Computed values

Within hybrid DFT (HSE06), Li2ThTe3 [C2/m] is found to have a calculated band gap of 1.9 eV.
CaFePH [P4/nmm] was studied in hybrid DFT (HSE06), where its calculated band gap equals 0.7 eV.
Within hybrid DFT (HSE06), L12 Pt3Zn is found to have a calculated band gap of 0.0 eV.
ScB3O6 [C2] was studied in hybrid DFT (HSE06), where its calculated band gap equals 6.2 eV.
Within DFT (r2SCAN), gadolinium scandate [P6_3cm] is found to have a calculated band gap of 3.5 eV.
ordered CdTe0.5Se0.5 [I-42d] was studied in hybrid DFT (HSE06), where its calculated band gap equals 1.5 eV.
CaSnN2 [Pna2_1] was studied in hybrid DFT (HSE06), where its calculated band gap equals 2.5 eV. When CaSnN2 (R-3m) is measured, the band gap is 2.3 eV (UV-vis diffuse reflectance).
Within hybrid DFT (HSE06), LiLa(CN2)2 [P2_1/m] is found to have a calculated band gap of 4.3 eV.